Computed values

compound, symmetry, system, method, computed bandgap [eV], lab value
TiNbCN, "R3m, #160", -, DFT (PBE), 0.00, -
IrRuNi2Cu4Al8, "Immm, #71", -, rSCAN, 0.00, -
SnGe(110) surface, "F-43m, #216", H-capped slab of thickness 10.8 Å, PBE+SOC, 0.49, -
6R-PbI2, "R-3m, #166", "two-dimensional (2D) nanosheet, 3-layer stack", PBE+D3(BJ), 2.36, "PbI2 (P63mc): optical gap 2.58 eV (nanostructure, 3 layers, 3 nm, 4 K, exciton photoluminescence peak wavelength)"
ScInF6, R-3, -, HSEsol, 8.24, -
cotunnite-type CaH2(010) surface, -, 7.1 Å slab, HSE06@PBE, 4.34, -
orthorhombic ZnGeN2, Pna21, "(100) surface, 8.2 Å film", HSE06@PBE, 2.37, "bulk ZnGeN2 (orthorhombic, Pna21): band gap 3.3 eV"
Pb3SSeTe(110) surface, "I4mm, #107", 9.3 Å slab, DFT (PBEsol), 0.66, -
CdInAlO4(11-20) surface, "R3m, #160", 6.7 Å slab, DFT (PBE), 1.27, -
hcp Ir(10-10) surface, -, 9.5 Å slab, r²SCAN+rVV10, 0.00, "bulk Ir (fcc, Fm-3m): band gap 0 eV (a metal, no gap)"
Zn3F2Br4, "I4/mmm, #139", -, DFT (r2SCAN), 2.46, -
PtSn, -, "(10-10) slab, around 7 angstroms thick, outermost tin swapped out for lead", optB88-vdW, 0.00, -
NaGdSSe(11-20) surface, "R3m, #160", 8.1 Å slab, DFT (PBEsol), 1.30, -
In2AlGaO6, "R3, #146", -, DFT (PBE), 2.13, -
ScBiSb2Te6, Cm, "sheet, 1 layer", hybrid DFT (HSE06), 1.31, -
rhombohedral Bi2Se3, R-3m, "sheet, 1 layer", DFT (LDA), 0.79, "Bi2Se3 (tetradymite-type layered, R-3m): optical gap 0.82 eV (few layers, film, 2 layers, optical absorption)"